When monoclinic B8 Cr1 W1 in C2/m, No. 12 is calculated with PET-OMat-S (machine-learned potential), the mean atomic volume is 8.1 Å3/atom.
When rhombohedral ordered Ga<sub>0.6</sub>Al<sub>0.4</sub>Sb in R3m, No. 160 (at 3 GPa) is calculated with GGA-PBE, the mean atomic volume is 28.5 Å3/atom.
When cubic strontium hafnate is calculated with GGA-PBEsol, the mean atomic volume is 13.7 Å3/atom.
We ran SevenNet-0 (machine-learned potential) on trigonal ordered MgS<sub>0.5</sub>Se<sub>0.5</sub> in P3m1, No. 156 and found that its mean atomic volume is 25.0 Å3/atom.
When trigonal Al2 Bi3 In1 in P3m1, No. 156 is calculated with GGA-PBEsol, the mean atomic volume is 33.9 Å3/atom.
We ran CHGNet 0.3.0 (machine-learned potential) on half-Heusler ScAuSn and found that its mean atomic volume is 23.1 Å3/atom. Measurements on ScAuSn (F-43m) find a volume of 22.04 Å³/atom (diffraction).
When orthorhombic Al2 Ca1 Hf1 O6 in Imm2, No. 44 is calculated with GGA-PBEsol, the mean atomic volume is 9.9 Å3/atom.
When monoclinic ordered Sn<sub>0.5</sub>Ge<sub>0.5</sub>Se<sub>2</sub> in P2<sub>1</sub>/c, No. 14 (-0.8% uniaxial strain along [010]) is calculated with GGA-PBEsol, the mean atomic volume is 25.7 Å3/atom.
We ran MACE-MPA-0 (machine-learned potential) on rhombohedral Cu1 S2 Ti1 in R-3m, No. 166 and found that its mean atomic volume is 18.1 Å3/atom.
When tetragonal Rh2 Sn1 V1 in I4/mmm, No. 139 (-0.5% biaxial strain in the (001) plane) is calculated with GGA-PBEsol, the mean atomic volume is 14.7 Å3/atom. Experimentally, unstrained Rh2 Sn1 V1 (I4/mmm) has a volume of 15.04 Å³/atom (diffraction).
When zinc-blende boron phosphide is calculated with GGA-PBE, the mean atomic volume is 11.7 Å3/atom. In the lab, it shows a volume of 11.68 Å³/atom (diffraction).
When trigonal ordered Mg<sub>0.5</sub>Zn<sub>0.5</sub>O in P-3m1, No. 164 (+1.2% uniaxial strain along [11-20]) is calculated with PET-MAD-S 1.6 (machine-learned potential), the mean atomic volume is 9.6 Å3/atom.
We ran LDA on hexagonal Fe3 Mn3 Pb2 in P-6m2, No. 187 and found that its mean atomic volume is 13.6 Å3/atom.
We ran RPBE on orthorhombic Cd3 P1 Sb1 in Cmme, No. 67 (remark: doubtful: it relaxed to a cell whose proportions differ from the given one's by over 8%) and found that its mean atomic volume is 27.8 Å3/atom.
We ran GGA-PBE on rhombohedral ordered Ta<sub>0.4</sub>Nb<sub>0.6</sub>C in R-3m, No. 166 (+0.5% biaxial strain in the (0001) plane) and found that its mean atomic volume is 11.3 Å3/atom.
When tetragonal ordered Sn<sub>0.0625</sub>Si<sub>0.4375</sub>Ge<sub>0.5</sub> in P-4m2, No. 115 (at 4 GPa) is calculated with PET-OMat-S (machine-learned potential), the mean atomic volume is 21.7 Å3/atom.